DFT results

In experiments on PbSe (rocksalt, Fm-3m) at ambient pressure, the smallest direct gap is 0.29 eV (300 K, direct). Calculations on rock-salt PbSe (space group Fm-3m) (at 2 GPa) with PBE yield a calculated minimum direct band gap of 0.312 eV. With PET-OMat-S (machine-learned potential), we obtain for the gallium aluminum nitride Ga5AlN6 (space group Cm) a formation energy per atom of -0.67 eV atom⁻¹. Calculations on the hafnium zirconium titanium oxide HfZr2TiO8 (space group C222) with PBEsol yield a volume per atom of 13.4 Å3/atom. With PBEsol, we obtain for a nanosheet of NiFePBr (in-plane uniaxial ε = +1.6%, ⊥ shortest lattice translation) a min. optical phonon freq. at Γ (imag. as negative) of 92.11 1/cm. With LDA, we obtain for Al2NP (space group P3m1) (+2.4% biaxial strain in the (10-10) plane) a strain energy of 11.93 meV per atom and a mean in-plane stress (negative in compression) of 5.447 GPa. Calculations on Rb2FBr (space group P4/mbm) (under uniaxial strain of +1% in the [100] direction) with PBE yield a volume per atom of 32.6 Å3/atom. Calculations on the potassium lanthanum titanium oxide KLaTi2O6 (space group P4/mmm) ((001) biaxial strain, ε_∥ = -2.4%, ε_⊥ = 0) with AM05 (remark: doubtful) yield a m_h* (harmonic average over directions) of 1.129 mₑ. Measurements on NbC (Fm-3m) find a volume of 11.16 Å³/atom (diffraction). With r2SCAN+rVV10, we obtain for rock salt niobium(IV) carbide a volume per atom of 11.4 Å3/atom. Calculations on rock salt tantalum monocarbide with r²SCAN (remark: without LO-TO splitting) yield a highest optical phonon frequency at Γ of 541 1/cm. As measured, Si0.5Ge0.5 (diamond-type random alloy, Fd-3m) has a highest zone-centre phonon of 490 cm⁻¹ (film, 300 K, Raman scattering). Calculations on SiGe (space group P-3m1) (-2.4% biaxial strain in the (0001) plane) with PBEsol (remark: without LO-TO splitting) yield a highest optical phonon frequency at Γ of 492 1/cm. With LDA (VWN), we obtain for the cobalt nickel silicide Co2NiSi6 (space group P-3m1) a DOS near E_F (about ±0.2 eV) of 0.229 states/eV per atom. Experimentally, unstrained InSe (γ, R3m) has a band gap of 1.25 eV (single crystal, 298 K, PL peak energy, exfoliated multilayer flake about 20 nm thick, photoluminescence). Calculations on indium monoselenide (space group I4/mcm) (using the InTe cell parameters) with HSE06 yield a calculated E_g of 0.69 eV. Experimentally, Cs2SnGeI6 (alloy, R3m) has a band gap of 1.5 eV (film, optical absorption). Calculations on Cs2SnGeI6 (space group P4/m) (-1% uniaxial strain along [001]) with PBE yield a calculated E_g of 0.49 eV. With SevenNet-l3i5 (machine-learned potential), we obtain for Al3P3N8 (space group P-6) a bulk modulus B of 190 GPa. With PBEsol, we obtain for tantalum arsenide (space group I41md) ((110) biaxial strain, ε_∥ = +3%, ε_⊥ = 0) a min. optical phonon freq. at Γ (imag. as negative) of 112.6 1/cm. Experiment gives NaBr (Fm-3m) a volume of 26.64 Å³/atom (diffraction). With revPBE, we obtain for rock salt sodium bromide a volume per atom of 29.5 Å3/atom.